{"formula": "α-F3Ga", "xc": "PBEsol", "density [g/cm³]": 4.462, "mean distance to the nearest neighbour [Å]": 1.900, "lattice constant a [Å]": 4.987, "lattice constant c [Å]": 13.13, "mean distance from the Ga site to its 6 nearest neighbours [Å]": 1.900, "experimental value": "density = 4.47 g/cm³ (rhombohedral), a = 5.012, c = 12.99 Å (293 K, diffraction)"}
{"formula": "Au3Ta5", "sg": "P4/mmm, No. 123", "xc": "PBEsol", "density [g/cm³]": 18.08, "mean distance to the nearest neighbour [Å]": 2.820, "lattice constant a [Å]": 2.820, "lattice constant c [Å]": 17.27, "mean distance from the Ta site to its first shell of neighbours [Å]": 3.004}
{"formula": "O6ScTiY2", "sg": "R-3, No. 148", "xc": "r²SCAN", "density [g/cm³]": 4.949, "mean distance to the nearest neighbour [Å]": 2.079, "lattice constant a [Å]": 5.635, "lattice constant c [Å]": 13.42, "mean distance from the Ti site to its 6 nearest neighbours [Å]": 2.035}
{"formula": "GeMoV2", "sg": "Ama2, No. 40", "xc": "r²SCAN", "density [g/cm³]": 8.100, "mean distance to the nearest neighbour [Å]": 2.460, "lattice constant a [Å]": 4.781, "lattice constant b [Å]": 6.802, "lattice constant c [Å]": 6.821, "mean distance from the Ge site to its 12 nearest neighbours [Å]": 2.686}
{"formula": "Cd2MoO8W", "sg": "I-4, No. 82", "xc": "HSE06", "density [g/cm³]": 6.909, "mean distance to the nearest neighbour [Å]": 1.885, "lattice constant a [Å]": 5.204, "lattice constant c [Å]": 11.23, "mean distance from the Cd site to its 8 nearest neighbours [Å]": 2.430}
{"formula": "AuO2Sm", "sg": "R-3m, No. 166", "xc": "PBEsol", "density [g/cm³]": 9.164, "mean distance to the nearest neighbour [Å]": 2.071, "lattice constant a [Å]": 3.667, "lattice constant c [Å]": 17.71, "mean distance from the Au site to its 2 nearest neighbours [Å]": 1.985}
{"formula": "Mo3S5TaTe3", "sg": "Pm, No. 6", "xc": "r²SCAN+D3(BJ)", "density [g/cm³]": 6.681, "mean distance to the nearest neighbour [Å]": 2.490, "lattice constant a [Å]": 5.758, "lattice constant b [Å]": 3.295, "lattice constant c [Å]": 13.27, "β of the conventional cell [°]": 92.79}
{"formula": "Zr5Al2B3", "sg": "R-3m", "xc": "r²SCAN", "density [g/cm³]": 5.019, "mean distance to the nearest neighbour [Å]": 2.525, "lattice constant a [Å]": 3.409, "lattice constant c [Å]": 53.48, "mean distance from the B site to its 6 nearest neighbours [Å]": 2.401}